DFT results

ikaite (CaCO3·6H2O)
functional: r2SCAN+D3
mean atomic volume: 7.8 Å3/atom
expt.: volume = 8.22 Å³/atom (223 K, diffraction)

triclinic Pb2V5O8(PO4)3 (P1, no. 1)
functional: r2SCAN+U
mean atomic volume: 12.4 Å3/atom